DFT results

[r2SCAN] Bi6IrO12 (space group R-3): ρ_calc = 9.44 g/cm³, energy relative to competing phases = 17 meV atom⁻¹, atomization energy per atom = 4.07 eV/atom
[r2SCAN] ordered W0.875Mo0.125 (space group R-3m), (01-12) facet: ΔE_ads of undissociated H2O at the r²SCAN level = -0.67 eV
[r²SCAN+rVV10] cubic BaSnO3 (space group Pm-3m): ρ_calc = 7.23 g/cm³, energy relative to competing phases = -41 meV atom⁻¹, atomization energy per atom = 5.41 eV/atom [measured: density 7.24 g/cm³]
[HSE06, as a correction to r²SCAN+rVV10] Rb4Bi2Si2O7(CO3)2 (space group C2), (001) facet, against: Si: IP_HSE06 = 5.32 eV, electron affinity χ calculated with HSE06 = 0.00 eV
[HSE06] Cs2CaGeO4 (space group I-4): calculated energy band gap = 5.10 eV
[r²SCAN+rVV10] Rh2SnTe (space group P21/c): atomic volume = 19.1 Å3/atom
[DD-r²SCANH with spin-orbit coupling] Ba4Ca8H21F3 (space group P-62m): calculated energy band gap = 4.99 eV
[r2SCAN] Cu3NiO6 (space group P-3m1): site magnetic moment (max.) = 0.21 μB, magnetization = 0.10 T, modulus of the electron spin polarization P(E_F) = 97 %, energy advantage of parallel spin alignment over the best alternative arrangement = 5 meV per magnetic atom
[r2SCAN] ZnAl2SiN4 (space group Pmn21), (110) facet: semilocal IP = 6.07 eV, depth of the conduction band minimum below the vacuum level in semilocal DFT = 1.77 eV
[r²SCAN+rVV10] Cs2Sc4O7 (space group Cmc21), (023) facet: γ_surf = 1.03 J m⁻²
[r²SCAN+U] YPa3V4WSi3O28 (space group P1): incompressibility = 62 GPa
[r2SCAN] FePdP (space group P-62m), (21-31) facet: γ_surf = 1.23 J m⁻²
[r2SCAN] cubic BaZrO3 (space group Pm-3m): degree of elongation of the equilibrium particle shape = 1, flatness of the minimum-surface-energy crystal shape = 1, area fraction of the dominant facet family in the Wulff shape = 48 %, area-weighted mean surface energy from the Wulff construction = 1.28 J m⁻², formation energy at a particle size of 5 nm = -3.445 eV/atom, sphericity of the Wulff shape = 0.95
[HSE06] Cu2TiF6 (space group P42/mnm): calculated direct band gap = 1.49 eV
[r2SCAN] ordered HfNI0.5Br0.5 (space group P21/m): ΔH_f = -1.79 eV/atom
[HSE06+D3] YIrW3Se12 (space group P312): net spin moment = 0.00 Bohr magnetons per atom
[r2SCAN] M-yttrium niobate: atomic volume = 12.3 Å3/atom [measured: volume 12.22 Å³/atom (diffraction)]
[r2SCAN] Pt10As3Te17 (space group P-1): energy relative to competing phases = 48 meV atom⁻¹
[r²SCAN+U] Mo5O12 (space group Ia-3d): modulus of rigidity (G) = 24 GPa, E-modulus = 62 GPa
[r2SCAN] MnFe5Si4 (space group C2/m), (101) surface: γ_surf = 2.10 J m⁻²
[revTPSS] W4Al (space group I4/m): atomic volume = 15.4 Å3/atom
[r2SCAN] ordered GaSe0.25S0.75 (space group P63/mmc): net spin moment = 0.00 Bohr magnetons per atom
[r2SCAN] GaAlO3 (space group Pna21): ionisation energy of a hydrogen-like donor = 35.7 meV, effective donor Bohr radius a_D = 15.3 Å, effective static dielectric constant seen by a point charge = 13.1
[r²SCAN+rVV10] Mg2HgCdSe4 (space group I-42m): ρ_calc = 5.16 g/cm³, energy relative to competing phases = 23 meV atom⁻¹, atomization energy per atom = 3.01 eV/atom
[r2SCAN] RhPdAl2 (space group Pmma): ΔH_f = -1.00 eV/atom
[HSE06] orthorhombic zirconium molybdate: HSE06 minimum same-k energy spacing from the lowest conduction band to the next near the conduction band minimum (up to 5 eV) = 0.15 eV
[PBEsol] Mg3Rh4Pd2Ga2Sb (space group I4/mmm): ΔH_f = -0.57 eV/atom
[r2SCAN] Na2BiNbO6 (space group P21/c): modulus of rigidity (G) = 86 GPa, E-modulus = 209 GPa
[r2SCAN] AgCdAsS3 (space group P4322): ρ_calc = 5.13 g/cm³, energy relative to competing phases = 17 meV atom⁻¹, atomization energy per atom = 2.98 eV/atom
[r²SCAN+rVV10] Se8S (space group C2): calculated energy band gap = 1.17 eV
[HSE06] (NH4)6Tl3Mg8RuF27 (space group P1): calculated energy band gap = 4.14 eV
[PBEsol ΔSCF, scaled to measurement] NaAcN2H2 (space group Cm): Ce³⁺ 4f→5d_1 excitation energy = 2.55 eV